First-principles data

intermetallic VWPt2 in Cmmm by TPSS → calculated energy band gap 0.00 eV
intermetallic AlZr3 in P-6m2, on the lattice of MgZr3 by MS-PBEl → calculated energy band gap 0.00 eV [experiment: unstrained AlZr3 (Pm-3m): band gap 0 eV (a metal, no gap)]
platinum telluride PtTe in R-3m, +2.4% uniaxial strain along [1-100] by HSE06+D3(BJ) → calculated energy band gap 0.00 eV [experiment: unstrained PtTe (R-3m): band gap 0 eV (a metal, no gap)]
GeSi7 in I-42m by r2SCAN meta-GGA → calculated energy band gap 0.69 eV
As2Ga4InP3 in R3m by r2SCAN meta-GGA → calculated energy band gap 1.20 eV
RbScGeBr6 in P312 by HSE06 hybrid DFT → calculated energy band gap 3.87 eV
Hg4SSe3 in P3m1 by DFT (PBEsol) → calculated energy band gap 0.00 eV
scandium magnesium silicide Sc2MgSi2 in P4/mbm by HSEsol → calculated energy band gap 0.00 eV
rubidium potassium copper selenide RbKCu2Se2 in P-3m1 by optPBE-vdW → calculated energy band gap 0.16 eV
intermetallic Y2Ni2Ga in Immm, +0.75% biaxial strain in the (001) plane by DFT-LDA → calculated energy band gap 0.00 eV
InAlP2 in R3m, +3% biaxial strain in the (11-20) plane by DFT (PBEsol) → calculated energy band gap 0.87 eV [experiment: In0.5Al0.5P (zincblende random alloy, F-43m): smallest direct gap 2.6 eV (film, low-temperature optical absorption)]
copper sulfide Cu2S3 in Fdd2, on the lattice of Ag2S3 by HSE06 hybrid DFT (remark: doubtful: it relaxed to a cell whose proportions differ from the given one's by over 8%) → calculated energy band gap 2.10 eV
Ba2Pb3SnS6 in C2 by WC → calculated energy band gap 1.12 eV
ScNb5 in Cmmm by HSE06 hybrid DFT → calculated energy band gap 0.00 eV
barium platinum tin silicide BaPtSnSi2 in I4mm by HSE06 hybrid DFT → calculated energy band gap 0.00 eV
intermetallic Co7Au in Fm-3m by PBEsol+SOC → calculated energy band gap 0.00 eV
lithium scandium tantalum oxide LiSc2TaO6 in R3, +1.5% biaxial strain in the (0001) plane by HSE06 hybrid DFT → calculated energy band gap 5.95 eV
Al3As3GaN in R3m by r2SCAN meta-GGA → calculated energy band gap 0.00 eV
Cd3MgS2Te2 in P3m1 by HSE12s → calculated energy band gap 1.03 eV
silver actinium scandium selenide Ag2AcScSe4 in P2/m by DFT (PBEsol) → calculated energy band gap 0.85 eV
AgYGaSn in Pmmm by DFT-LDA → calculated energy band gap 0.00 eV
ScAlN2 in I41/amd, +1.5% biaxial strain in the (001) plane, other dimensions held by PBE0 → calculated energy band gap 2.84 eV
CsKNaLiTe2 in Pmm2 by HSE06 hybrid DFT → calculated energy band gap 2.81 eV
intermetallic MnFeAl2 in P4/mmm, +2% biaxial strain in the (100) plane by HSE06 hybrid DFT → calculated energy band gap 0.00 eV
La4N2S3 in C2/c by HSE06 hybrid DFT → calculated energy band gap 2.58 eV
Ca3K2Rb2Sb4Sr in Fmm2 by HSE06 hybrid DFT → calculated energy band gap 2.02 eV
stannite-type Cu2GeS4Zn by HSE03 → calculated energy band gap 1.48 eV [experiment: band gap 2.25 eV (stannite, 300 K, direct)]
intermetallic YNi2In4 in I4/mmm by r2SCAN+rVV10 → calculated energy band gap 0.00 eV
CsFH2Sr in P4/mmm, +1% biaxial strain in the (001) plane by MN15 → calculated energy band gap 5.14 eV
ClLiMgSe in R3m by HSE06 hybrid DFT → calculated energy band gap 4.14 eV
manganese tin arsenide Mn3SnAs in P-4m2 by PBEsol+DMFT → calculated energy band gap 0.00 eV
intermetallic VAu4 in I4/m by r2SCAN meta-GGA (remark: not the ground state) → calculated energy band gap 0.00 eV